First-principles data

HgPbS2 [R3m] by DFT-PBEsol → formation energy -0.27 eV per atom
Nb3TiO8 [Cmmm] by MACE-MPA-0 (machine-learned potential) → formation energy -2.75 eV per atom
In2GaAsSb2 [Imm2] by DFT (LDA) → formation energy -0.13 eV per atom
ordered Mg0.5Zn0.5H2O2 [P2/m] by PBE+D3(BJ) → formation energy -1.49 eV per atom
Co2W2BAs [Pmn21] by MACE-MPA-0 (machine-learned potential) → formation energy -0.22 eV per atom
pyrochlore lanthanum zirconate by DFT-r2SCAN → formation energy -3.87 eV per atom; vs measured: formation enthalpy = -4102 kJ/mol, or -3.865 eV/atom (powder, 298 K, high-temperature oxide melt drop solution calorimetry)
carbon dioxide [P6222] by DFT-PBEsol → formation energy -0.72 eV per atom
ordered Hf0.5Ti0.5ZrNbN3 [Amm2] by PET-MAD-S 1.6 (machine-learned potential) → formation energy -1.68 eV per atom
Mo3RbTe3 [P63/m] by PET-OMAD-S (machine-learned potential) → formation energy -0.46 eV per atom
InGaBAs3 [P3m1] by PET-OMAD-S (machine-learned potential) → formation energy 0.08 eV per atom
Pb3K2P [R-3m] by DFT (LDA) → formation energy -0.20 eV per atom
ordered Cd0.5Zn0.5S [R3m] by DFT-PBEsol → formation energy -0.69 eV per atom
D019 Co3Nb by DFT-PBE → formation energy -0.19 eV per atom; vs measured: Co3Nb (phase not stated): formation enthalpy = -14.1 kcal/mol (298 K)
ordered HfS0.5SeTe0.5 [P3m1] by optB88-vdW (remark: doubtful: it includes the strain energy of another functional's geometry) → formation energy -1.36 eV per atom
InSb3Te6 [Cm], two-dimensional crystal, 1 layer by PET-OMAD-S (machine-learned potential) (remark: doubtful: it includes the strain energy of another functional's geometry) → formation energy -0.13 eV per atom
double perovskite BYNO by SevenNet-0+D3(BJ) (machine-learned potential) → formation energy -3.16 eV per atom
Ga12Te9Se2S [P31m] by r2SCAN+D3(BJ) → formation energy -0.47 eV per atom
Ti2CaPbO6 [I-42m] by DFT-PBE → formation energy -2.71 eV per atom
TaMoSe4 [Cm] by DFT-r2SCAN (remark: doubtful: it includes the strain energy of another functional's geometry) → formation energy -0.82 eV per atom
Hg2PbSn [Cmmm] by PET-OMAD-S (machine-learned potential) (remark: doubtful: it relaxed to a cell whose proportions differ from the given one's by over 8%) → formation energy 0.02 eV per atom
Ga2AlLi3O6 [C2/m] by DFT-PBE (remark: doubtful: it includes the strain energy of another functional's geometry) → formation energy -2.18 eV per atom
WCu [P4/nmm] by PET-OMat-S (machine-learned potential) → formation energy 0.33 eV per atom
Ga4Mo3Ti3 [Amm2] by PET-OMAD-S (machine-learned potential) → formation energy -0.32 eV per atom
ordered In0.75Al0.125Ga0.125Te [Amm2] by DFT-r2SCAN → formation energy -0.40 eV per atom